Crystal  Space group  System  Method  Remark  Result  experimental value
cubic TiO₂  No. 225  -  DFT (PBEsol)  doubtful: it includes the strain energy of another functional's geometry  E_form -2.89 eV/atom  TiO2 (rutile, P42/mnm): formation enthalpy = -945 kJ/mol (298.15 K)
ZnSnH₆  No. 74  -  GLLB-SC  -  electron effective mass 0.29 m_e  -
Tl2Ba2CuO6  Cmce  -  PET-MAD-S 1.6 (machine-learned potential)  -  cell volume per atom 16.0 Å³ per atom  volume = 15.87 Å³/atom (diffraction)
Ge₃Si  No. 115  -  PET-OMAD-S (machine-learned potential)  -  cell volume per atom 22.0 Å³ per atom  -
Ti₂Si₃C₅  No. 156  pressurized to 4 GPa  r2SCAN meta-GGA  -  electron effective mass 0.68 m_e  -
Pd₂Ni₂GeSi₃  No. 6  (001) plane strained biaxially by +1%  SevenNet-l3i5 (machine-learned potential)  -  cell volume per atom 14.1 Å³ per atom  -
Si3Ge5  P-43m  -1% biaxial strain in the (001) plane  DFT-LDA  -  cell volume per atom 20.6 Å³ per atom  -
Ga₂Al₂P₃As  No. 160  -  HSEsol  -  calculated band gap E_g 1.79 eV  -
PdAuAgIn  F-43m  +0.75% biaxial strain in the (111) plane  DFT-LDA  -  electronic density of states near the Fermi level (within about 0.2 eV) 0.317 states/eV per atom; average v_F 11.65 10⁵ m/s; E(ε) − E(0) 1.652 meV per atom; mean in-plane stress σ_∥ (positive = tensile) 2.086 GPa  -
FeCoMnNi  Pmmm  +1% uniaxial strain along [100]  revTPSS  -  electronic density of states near the Fermi level (within about 0.2 eV) 1.239 states/eV per atom; average v_F 2.754 10⁵ m/s; spin polarization ratio near the Fermi energy 30.01 %; highest spin magnetic moment among all atomic sites 1.860 μ_B  -
WMoCo₆  No. 187  -  AM05  doubtful: it includes the strain energy of another functional's geometry  E_form -0.07 eV/atom  -
Ba₃TiCr₂O₉  No. 194  -  r2SCAN meta-GGA  -  net magnetization 0.00 μ_B/atom  -
Mn₂CoNiGe₂  No. 187  (0001) plane strained biaxially by -1.5%  DFT-LDA  -  electronic density of states near the Fermi level (within about 0.2 eV) 0.829 states/eV per atom; spin polarization ratio near the Fermi energy -16.27 %; highest spin magnetic moment among all atomic sites 2.171 μ_B; E(ε) − E(0) 7.852 meV per atom; mean in-plane stress σ_∥ (positive = tensile) -7.340 GPa  -
LiCaP  No. 189  (0001) plane strained biaxially by +1%  HSE06@PBE  -  calculated direct gap E_g,dir 2.342 eV  -
Zr3SnO8  Pm-3m  -  DFT (PBEsol)  -  E_form -2.98 eV/atom  -
LaCBr  -  2D form  DFT (PBE)  -  vacuum work function 4.68 eV  -
W₃TiSi₅  No. 8  -  DFT-LDA  -  E_form -0.36 eV/atom  -
BaSiN₂  No. 160  fixed PbSiN₂ cell  PET-MAD-S 1.6+D3(BJ) (machine-learned potential)  -  lowest optical phonon frequency at Γ (imaginary shown as negative) 125.3 cm⁻¹  -
CoCu₂Sn  No. 123  -  DFT-LDA  -  net magnetization 0.00 μ_B/atom  -
GaSb  -  fixed GaBi cell  DFT (PBEsol)  -  G_VRH 26.58 GPa; modulus of elasticity (Hill average) 61.49 GPa; elastic stiffness constant C11 56.89 GPa; elastic stiffness constant C12 16.36 GPa; elastic stiffness constant C44 31.87 GPa; VRH Poisson's ratio 0.157  unstrained GaSb (F-43m): shear modulus = 34.2 GPa (isotropic average of measured elastic constants), Young's modulus = 85 GPa (polycrystal, 298 K), C12 = 40.23 GPa (single crystal, 300 K), C44 = 43.22 GPa (single crystal, 300 K); unstrained GaSb (ZnS type, F-43m): C11 = 88.5 GPa (single crystal, adiabatic); unstrained GaSb (sphalerite, F-43m): Poisson's ratio = 0.3
Rb₂Cu₂SeTe  No. 99  -  HSE06 hybrid DFT  -  calculated direct gap E_g,dir 1.427 eV  -
Mn₂SSe  No. 99  -  DFT-LDA  -  cell volume per atom 16.5 Å³ per atom  -
2H delafossite AuAlO₂  -  -  optB88-vdW  without LO-TO splitting  highest-frequency Γ mode without LO–TO splitting 762 cm⁻¹  -
tetragonal BaTiO₃  -  (110) plane strained biaxially by +3%  rigid-ion Morse (force field)  doubtful; without LO-TO splitting  highest-frequency Γ mode without LO–TO splitting 638 cm⁻¹  unstrained BaTiO3 (P4mm): highest zone-centre phonon = 515 cm⁻¹ (single crystal, Raman)